1. hexagonal Tm2Ir9B6 [No. 191]: r²SCAN, Reuss's bound at 300 K Reuss bulk modulus at 300 K by r2SCAN 250.8 GPa
2. orthorhombic La3SbO7 [No. 63]: r²SCAN static permittivity 30.1
3. cubic Ho3GaC [No. 221]: r²SCAN density 8.62 g/cm³, energy above competing phases -48 meV/atom, states at Fermi level 0.07 per eV per atom
4. TiMoGeB2 [P3m1]: r²SCAN density 6.88 g/cm³, energy above competing phases 100 meV/atom, cohesive energy 5.94 eV/atom, states at Fermi level 0.27 per eV per atom
5. tetragonal CaLaAlO4 [No. 107]: r²SCAN energy of formation -3.49 eV/atom
6. SrCdZnO3 [Cc]: r²SCAN electronic permittivity by r2SCAN 4.04
7. HfNiBi [F-43m]: LDA net moment 0.00 μB/atom
8. trigonal Ba3Hg2O5 [No. 164]: r²SCAN+rVV10 energy of formation -2.00 eV/atom
9. orthorhombic aluminium oxybromide [No. 29]: HSE theoretical band gap 4.38 eV
10. trigonal Cs2SrMgBr6 [No. 164]: r²SCAN+rVV10 volume 36.6 Å³/atom
11. tetragonal Zr5Ag4 [No. 139]: r²SCAN, for the best-conducting or the mean polarisation (remark: above a zero of ε1 at 1.25 eV that is too damped to count) energy of the lowest plasmon for the best-conducting or the mean polarisation 13.45 eV
12. orthorhombic lead chloride iodide [No. 62]: an optimally tuned hybrid with spin-orbit coupling theoretical band gap 3.27 eV
13. rhombohedral K4ZnAs2 [No. 166]: r²SCAN+rVV10 with independent particles and r²SCAN+rVV10's gap, where absorption reaches 1 per μm (remark: by direct transitions alone, 0.74 eV above the indirect gap) photon energy at which absorption reaches 1 per μm 1.85 eV
14. monoclinic TlSbP2Se6 [No. 4]: HSE theoretical band gap 2.08 eV; vs observed: band gap 1.68 eV (powder, diffuse reflectance)
15. rhombohedral Ba4Pt5Si3 [No. 146]: GGA-PBE spin polarisation of the current, negative for the minority spin 0.0 %
16. trigonal LiMgAlH6(10-11) slab [No. 150]: r²SCAN surface energy 0.63 J/m2
17. hexagonal LuNi5 [No. 191]: r²SCAN highest vibration at Γ, without the longitudinal shift 339 cm⁻¹, lowest optical vibration 67 cm⁻¹, frequency of Lu in step with its own copies 96 cm⁻¹
18. orthorhombic KInGeTe4 [No. 23]: r²SCAN+rVV10 density 4.76 g/cm³, energy above competing phases 16 meV/atom, cohesive energy 3.03 eV/atom
19. cubic U4PdGa12 [No. 229]: r²SCAN largest atomic moment 2.32 μB, magnetisation 0.00 T, size of the spin polarisation at Fermi level 0.0 %, lead of parallel spins over the best other order -58 meV per magnetic atom
20. cubic KW2O6 [No. 227]: r²SCAN theoretical band gap 0.00 eV
21. antifluorite potassium sulphide: r²SCAN+rVV10 energy of formation -1.27 eV/atom; vs observed: formation enthalpy -380.6 kJ/mol (powder, 298.15 K, National Bureau of Standards selected value from evaluated thermochemical measurements)
22. Ca2Pb7F18 [P42/mnm]: GGA-PBEsol electronic permittivity 3.19, lowest optical vibration at Γ 42 cm⁻¹, highest vibration at Γ, with the longitudinal shift 355 cm⁻¹
23. tetragonal NdAlSi [No. 109]: r²SCAN (remark: 4f moments left out) net moment 0.00 μB/atom; vs observed: saturation moment per atom 0.9667 μB (noncentrosymmetric tetragonal I4_1md, single crystal, in a saturating field, 2 K, magnetometry)
24. LiF [P42/mnm], compare: structure: GGA-PBE volume in PBE 10.83 Å³ per atom, formation energy in PBE -2.945 eV per atom; vs observed: LiF (Fm-3m): volume 8.17 Å³/atom (diffraction); LiF (rock salt, Fm-3m): formation enthalpy -146 kcal/mol, or -3.17 eV/atom